Calculated properties

CsCoCl3 [P63/mmc], spins ferromagnetic by GGA-PBE -> electronic density of states near the Fermi level (within about 0.2 eV) 0.774 states/eV per atom, spin polarisation near the Fermi level -99.96 %, maximum spin magnetic moment on a single atom 2.442 μB [experiment: CsCoCl3 (P63/mmc): ordered moment 3.11 μB (for Co, extrapolated to 0 K, by neutron diffraction, on a single crystal)]
fcc Ni by GGA-PBEsol -> electronic density of states near the Fermi level (within about 0.2 eV) 1.627 states/eV per atom, mean carrier speed at the Fermi energy 2.962 10⁵ m/s, spin polarisation near the Fermi level -79.63 %, maximum spin magnetic moment on a single atom 0.701 μB [experiment: ordered moment 0.6 μB (for Ni, reduced to saturation at 0 K)]
MoTaGeSi3 [Amm2, No. 38] by BLYP -> electronic density of states near the Fermi level (within about 0.2 eV) 0.295 states/eV per atom
NiCoFe2 [P4/mmm, No. 123] by LDA -> electronic density of states near the Fermi level (within about 0.2 eV) 1.249 states/eV per atom, spin polarisation near the Fermi level -73.33 %, maximum spin magnetic moment on a single atom 2.584 μB
Ti3TaSi3Ge [Pm, No. 6], [100], [010] shear strain component = +3.6% by GGA-PBEsol -> electronic density of states near the Fermi level (within about 0.2 eV) 0.596 states/eV per atom, strain energy per atom 4.137 meV/atom, shearing stress (τ) 2.476 GPa
VCrCSi [R3m] by GGA-PBEsol -> electronic density of states near the Fermi level (within about 0.2 eV) 1.081 states/eV per atom, mean carrier speed at the Fermi energy 2.296 10⁵ m/s, spin polarisation near the Fermi level -6.43 %, maximum spin magnetic moment on a single atom 0.268 μB
YReRu2Si2 [Cmmm] by GGA-PBE -> electronic density of states near the Fermi level (within about 0.2 eV) 0.827 states/eV per atom
Pd3Fe2Mn [P4/mmm, No. 123] by GGA-PBE -> electronic density of states near the Fermi level (within about 0.2 eV) 0.727 states/eV per atom, spin polarisation near the Fermi level -59.76 %, maximum spin magnetic moment on a single atom 3.772 μB
VPtSi [P-62m] by PW91 (remark: not the ground state) -> electronic density of states near the Fermi level (within about 0.2 eV) 0.573 states/eV per atom, spin polarisation near the Fermi level 9.61 %, maximum spin magnetic moment on a single atom 0.999 μB
WMo3 [P2/m], +0.75% biaxial strain in the (001) plane by GGA-PBEsol -> electronic density of states near the Fermi level (within about 0.2 eV) 0.583 states/eV per atom, strain energy per atom 2.431 meV/atom, mean in-plane stress σ∥ (positive = tensile) 3.524 GPa
Al2Se2Te [R3m, No. 160], keeping the Ga2Se2Te lattice by PBE+D3(BJ) -> electronic density of states near the Fermi level (within about 0.2 eV) 0.206 states/eV per atom
NbLiSO [Pmm2, No. 25], uniaxial [100] strain of -0.8% by GGA-PBE -> electronic density of states near the Fermi level (within about 0.2 eV) 0.308 states/eV per atom, mean carrier speed at the Fermi energy 2.845 10⁵ m/s, strain energy per atom 0.461 meV/atom, σ (uniaxial, tension positive) -1.051 GPa
W2VCN2 [Cm, No. 8], -3% biaxial strain parallel to (010) by GGA-PBEsol -> electronic density of states near the Fermi level (within about 0.2 eV) 0.309 states/eV per atom, strain energy per atom 53.25 meV/atom, mean in-plane stress σ∥ (positive = tensile) -30.12 GPa
AlGaNP [Pmm2, No. 25], uniaxial [100] strain of +1.5% by GGA-PBE (remark: doubtful) -> electronic density of states near the Fermi level (within about 0.2 eV) 0.030 states/eV per atom
CoPd2Si6 [P-3m1] by RPBE -> electronic density of states near the Fermi level (within about 0.2 eV) 0.200 states/eV per atom
AgVP2 [R-3m] by GGA-PBEsol (remark: doubtful) -> electronic density of states near the Fermi level (within about 0.2 eV) 0.338 states/eV per atom
RhRu9 [P-6m2, No. 187] by GGA-PBEsol -> electronic density of states near the Fermi level (within about 0.2 eV) 0.830 states/eV per atom
Co3Ti3GeSi2 [P-62m, No. 189] by optB86b-vdW -> electronic density of states near the Fermi level (within about 0.2 eV) 0.760 states/eV per atom
hcp Ru [P63/mmc] by r²SCAN -> electronic density of states near the Fermi level (within about 0.2 eV) 0.758 states/eV per atom
ZrMoO6 [Pmm2], -3% biaxial strain in the (100) plane by GGA-PBEsol -> electronic density of states near the Fermi level (within about 0.2 eV) 0.938 states/eV per atom, mean in-plane stress σ∥ (positive = tensile) -8.384 GPa
Al2CuAg [P-3m1, No. 164] by GGA-PBEsol -> electronic density of states near the Fermi level (within about 0.2 eV) 0.385 states/eV per atom, mean carrier speed at the Fermi energy 10.03 10⁵ m/s
FeCo2Ni [P-6m2] by GGA-PBEsol -> electronic density of states near the Fermi level (within about 0.2 eV) 1.164 states/eV per atom, mean carrier speed at the Fermi energy 2.496 10⁵ m/s, spin polarisation near the Fermi level -53.54 %, maximum spin magnetic moment on a single atom 2.175 μB, orientationally averaged unscreened plasma frequency 5.449 eV, unscreened plasma energy in the basal plane 5.653 eV
PtBi2 [P31m], -3% biaxial strain in the (0001) plane by WC -> electronic density of states near the Fermi level (within about 0.2 eV) 0.339 states/eV per atom
Co7Ru [P4/mmm, No. 123] by LDA -> electronic density of states near the Fermi level (within about 0.2 eV) 1.526 states/eV per atom, spin polarisation near the Fermi level -21.36 %, maximum spin magnetic moment on a single atom 1.564 μB